DFT results

* TaNb4N5 (space group R-3m): PET-OMAD-S (machine-learned potential) volume per atom 10 A^3/atom
* SrAl2HfO6 (space group R32): GGA-PBEsol electron effective mass 0.66 mₑ
* 4H-SnS₂: r²SCAN+D3(BJ) volume per atom 23 A^3/atom
* Mg₄S₂SeTe (space group P3m1): r2SCAN meta-GGA volume per atom 26 A^3/atom
* R8 Ge: GGA-PBEsol volume per atom 21 A^3/atom; vs observed: Ge (Fd-3m): volume = 22.64 Å³/atom (298 K, diffraction)
* Cd3B2Ge3C2 (space group P-6m2): PW91 electronic density of states near the Fermi level (within about 0.2 eV) 0.339 states/eV per atom
* Si3C2Ge (space group P3m1), at 6 GPa: GGA-PBEsol (remark: doubtful: the k-mesh, or the interpolation on it, may be too coarse) unit-cell parameter a 3.010 Å, length of lattice vector c 19.04 Å, mean nearest-neighbor separation 2.019 Å, largest Si–ligand distance in the first coordination shell 2.659 Å
* V₃Ni₂Si (space group Fd3̄m): GGA-PBE unit-cell parameter a 10.63 Å
* NiCuAl₄ (space group P4/mmm): vdW-DF-cx (remark: doubtful: it includes the strain energy of another functional's geometry) formation energy per atom -0.2 eV atom⁻¹
* Sr₃HfTi₂O₉ (space group P4/mmm): GGA-PBEsol theoretical direct gap Eg,dir 2.062 eV
* ScTaO2 (space group Pnnm), +0.5% biaxial strain in the (100) plane: MACE-MPA-0 (machine-learned potential) (remark: doubtful: it relaxed to a cell whose proportions differ from the given one's by over 8%) strain-induced change in total energy 0.654 meV per atom, ⟨σ∥⟩ (tension positive) 1.792 GPa
* HgBe3S3Se (space group P3m1): GGA-PBE bulk modulus K 72 GPa
* zinc-blende GaSb (space group F-43m): HSE06 hybrid DFT theoretical energy band gap 0.3 eV; vs observed: band gap = 0.7 eV (ZnS type, 298 K)
* ZnP4 (space group P41212), -1.2% uniaxial strain along [100]: GGA-PBEsol harmonic average of the effective mass of holes over crystal directions 0.542 mₑ, strain-induced change in total energy 0.769 meV per atom, longitudinal stress in uniaxial tension (+) or compression (−) -1.074 GPa
* Pb₄SnTe₅ (space group C2/m), ε_biax = -0.5% in the (100) plane: PW91 theoretical energy band gap 0.5 eV; vs observed: Pb0.8Sn0.2Te (alloy, Fm-3m): band gap = 0.21 eV (300 K, p-type, electrolyte contact, near-surface region, capacitance-voltage extrapolation)
* Mg2SnSiN4 (space group I-4), +0.75% uniaxial strain along [100]: GGA-PBE theoretical energy band gap 2.0 eV